Simulation summary

## DyGdNi2B8 (I4/mmm)
PBE+U results
average volume per atom: 10 Å3/atom

## SbNbO4 (P-4m2)
MACE-MPA-0 (machine-learned potential) results
average volume per atom: 12 Å3/atom
experiment: SbNbO4 (Pna21): volume 13.47 Å³/atom (diffraction)

## cristobalite-type BPO<sub>4</sub>, +1.6% isotropic strain within the (001) plane
PBEsol+D3(BJ) results
average volume per atom: 11 Å3/atom
experiment: unstrained BPO4 (I-4): volume 10.38 Å³/atom (diffraction)

## t-ZrO<sub>2</sub>
RPBE results
average volume per atom: 12 Å3/atom
experiment: volume 11.13 Å³/atom (diffraction)

## WZ AlAs
CHGNet 0.3.0 (machine-learned potential) results
average volume per atom: 24 Å3/atom
experiment: AlAs (F-43m): volume 22.67 Å³/atom (diffraction)

## Al<sub>4</sub>Ga<sub>2</sub>NSb<sub>5</sub> (P3m1)
DFT-PBEsol results
average volume per atom: 26 Å3/atom

## SnGeSc2Sb2S8 (C222), +4.5% biaxial strain in the (001) plane
PET-OMat-S (machine-learned potential) results
average volume per atom: 24 Å3/atom

## Zr<sub>3</sub>HfN<sub>4</sub> (Cmmm)
PET-OMat-S (machine-learned potential) results
average volume per atom: 12 Å3/atom

## MoWN<sub>2</sub> (P6<sub>3</sub>/mmc)
AM05 results
average volume per atom: 10 Å3/atom

## MoW<sub>7</sub> (P-4m2), ε_[110] = -1.5%, uniaxial
GFN1-xTB (tight binding) results
average volume per atom: 18 Å3/atom

## LaTeCl (P4/nmm)
DFT-PBEsol results
average volume per atom: 27 Å3/atom

## σ-Ni<sub>2</sub>P<sub>2</sub>O<sub>7</sub> (P2<sub>1</sub>/c), +1% isotropic strain within the (001) plane
DFT-PBEsol results
remark: not the ground state
average volume per atom: 10 Å3/atom
experiment: unstrained Ni2P2O7 (P21/c): volume 10.71 Å³/atom (diffraction)